## HoFeIr2C2 (P-62m)
DFT-PBE results
cell parameter a: 8.468 Å
cell length c: 3.549 Å

## MnFeBr6 (R3, #146), +1.2% biaxial strain in the (0001) plane
rev-vdW-DF2 results
cell parameter a: 6.454 Å
cell length c: 17.86 Å
D_calc: 4.562 g/cc
average nearest-neighbor distance: 2.509 Å
shortest center-to-vertex distance in the Br coordination polyhedron: 2.501 Å
largest Br–ligand distance in the first coordination shell: 2.561 Å

## LiFeP2O7 (P2_1, #4)
PBE+U results
cell parameter a: 4.903 Å
unit-cell edge length b: 8.229 Å
cell length c: 7.021 Å
lattice angle β of the conventional cell: 108.6 degrees
lab value: a = 4.823, b = 8.081, c = 6.942 Å (powder, diffraction, on the paper's own axes)

## Ta6NbC7 (R-3m)
DFT-PBEsol results
cell parameter a: 3.143 Å
cell length c: 53.88 Å
D_calc: 13.65 g/cc
average nearest-neighbor distance: 2.220 Å
shortest center-to-vertex distance in the Nb coordination polyhedron: 2.230 Å
largest Nb–ligand distance in the first coordination shell: 2.230 Å

## Ag2I3 (R-3c, #167), at 2 GPa
DFT-PBE results
cell parameter a: 7.347 Å
cell length c: 19.91 Å
D_calc: 6.383 g/cc
average nearest-neighbor distance: 2.931 Å
shortest center-to-vertex distance in the Ag coordination polyhedron: 2.931 Å
largest Ag–ligand distance in the first coordination shell: 2.968 Å

## W2MoO9 (Cmmm), +2% biaxial strain in the (001) plane
DFT-PBEsol results
cell parameter a: 7.551 Å
unit-cell edge length b: 13.04 Å
cell length c: 3.793 Å
D_calc: 5.402 g/cc
average nearest-neighbor distance: 1.913 Å
shortest center-to-vertex distance in the W coordination polyhedron: 1.897 Å

## Al3V3N8 (P-6, #174)
DFT-PBEsol results
cell parameter a: 8.023 Å
cell length c: 3.116 Å
D_calc: 3.306 g/cc
average nearest-neighbor distance: 1.776 Å
shortest center-to-vertex distance in the N coordination polyhedron: 1.728 Å
largest N–ligand distance in the first coordination shell: 1.925 Å

## AuCuIn (Cmcm), -1% biaxial strain in the (001) plane
DFT-PBE results
cell parameter a: 3.228 Å
unit-cell edge length b: 14.22 Å
cell length c: 4.567 Å
D_calc: 11.89 g/cc
average nearest-neighbor distance: 2.743 Å
shortest center-to-vertex distance in the Cu coordination polyhedron: 2.731 Å

## GeSi3O8 (C2), at 4 GPa
DFT-PBEsol results
cell parameter a: 6.735 Å
unit-cell edge length b: 6.714 Å
cell length c: 6.515 Å
D_calc: 3.212 g/cc
average nearest-neighbor distance: 1.632 Å
shortest center-to-vertex distance in the Si coordination polyhedron: 1.617 Å

## GaAlBN3 (P3m1, #156)
rev-vdW-DF2 results
cell parameter a: 2.927 Å
cell length c: 14.79 Å
D_calc: 4.524 g/cc
average nearest-neighbor distance: 1.773 Å

## YScAl2O6 (I-42m, #121)
DFT-PBE results
cell parameter a: 5.212 Å
cell length c: 7.353 Å
D_calc: 4.720 g/cc
average nearest-neighbor distance: 1.955 Å

## Ga6PAs5 (P3m1, #156)
DFT-PBEsol results
cell parameter a: 3.964 Å
cell length c: 19.61 Å
D_calc: 5.127 g/cc
average nearest-neighbor distance: 2.424 Å

## SiGeO4 (P1), at 4 GPa
DFT-r2SCAN results
cell parameter a: 4.683 Å
cell length c: 5.791 Å
D_calc: 3.271 g/cc
average nearest-neighbor distance: 1.645 Å
shortest center-to-vertex distance in the Si coordination polyhedron: 1.607 Å
largest Si–ligand distance in the first coordination shell: 1.636 Å

## NiAs-type CrSb (P6_3/mmc, #194)
DFT-PBE results
cell parameter a: 4.021 Å
cell length c: 5.882 Å
D_calc: 7.005 g/cc
average nearest-neighbor distance: 2.748 Å
shortest center-to-vertex distance in the Cr coordination polyhedron: 2.748 Å
largest Cr–ligand distance in the first coordination shell: 2.941 Å
lab value: a = 4.11, c = 5.44 Å (NiAs type), density 7.11 g/cm³

## TiO2 (P3_221, #154)
DFT-PBE results
cell parameter a: 5.749 Å
cell length c: 6.317 Å
D_calc: 2.200 g/cc
average nearest-neighbor distance: 1.819 Å
shortest center-to-vertex distance in the Ti coordination polyhedron: 1.819 Å
largest Ti–ligand distance in the first coordination shell: 1.819 Å
lab value: TiO2 (rutile, P42/mnm): density 4.26 g/cm³ (white pigment)

## GeSi7 (R3, #146)
DFT-PBEsol results
cell parameter a: 9.394 Å
cell length c: 5.743 Å
D_calc: 3.056 g/cc
average nearest-neighbor distance: 2.352 Å

## NaPtFeO3 (Fddd)
PBE+U results
cell parameter a: 6.244 Å
unit-cell edge length b: 8.477 Å
cell length c: 21.46 Å

## β-MoB2
DFT-PBEsol results
cell parameter a: 3.003 Å
cell length c: 20.80 Å
D_calc: 7.213 g/cc
average nearest-neighbor distance: 1.930 Å
lab value: a = 3.015, c = 20.971 Å, density 7.12 g/cm³ (rhomb)

## rhombohedral Sb (R-3m), at 4.5 GPa
DFT-PBEsol results
cell parameter a: 4.240 Å
cell length c: 10.58 Å
D_calc: 7.363 g/cc
average nearest-neighbor distance: 2.910 Å
shortest center-to-vertex distance in the Sb coordination polyhedron: 2.910 Å
largest Sb–ligand distance in the first coordination shell: 2.910 Å
lab value: Sb (antimony, A7 (arsenic type), R-3m) at ambient pressure: density 6.7 g/cm³; Sb (grey, rhombohedral, R-3m) at ambient pressure: a = 4.308 Å

## NaLi7O4 (Cm, #8), -0.5% biaxial strain in the (010) plane
DFT-PBEsol results
cell parameter a: 11.29 Å
unit-cell edge length b: 3.308 Å
cell length c: 5.768 Å
D_calc: 2.125 g/cc
average nearest-neighbor distance: 1.942 Å
shortest center-to-vertex distance in the O coordination polyhedron: 1.870 Å

## SnSi3 (P-3m1)
DFT-PBEsol results
cell parameter a: 4.015 Å
cell length c: 13.34 Å
D_calc: 3.621 g/cc
average nearest-neighbor distance: 2.415 Å
shortest center-to-vertex distance in the Si coordination polyhedron: 2.357 Å
largest Si–ligand distance in the first coordination shell: 2.599 Å

## Fe7NiB4 (Amm2), at 2.5 GPa
DFT-PBE results
cell parameter a: 4.209 Å
unit-cell edge length b: 7.101 Å
cell length c: 7.139 Å
D_calc: 7.673 g/cc
average nearest-neighbor distance: 2.113 Å

## Li2MnNbO4 (Imma, #74), -0.75% biaxial strain in the (010) plane
DFT-PBE results
cell parameter a: 5.825 Å
unit-cell edge length b: 6.189 Å
cell length c: 8.891 Å
D_calc: 4.678 g/cc
average nearest-neighbor distance: 2.082 Å
shortest center-to-vertex distance in the O coordination polyhedron: 2.011 Å

## orthorhombic TiNiSi (Pnma, #62), at 6 GPa
DFT-PBE results
cell parameter a: 6.089 Å
unit-cell edge length b: 3.626 Å
cell length c: 6.963 Å
D_calc: 5.817 g/cc
average nearest-neighbor distance: 2.377 Å
shortest center-to-vertex distance in the Ti coordination polyhedron: 2.558 Å
lab value: TiNiSi (Pnma): a = 6.139 Å (powder, Guinier X-ray diffraction, on the paper's own axes)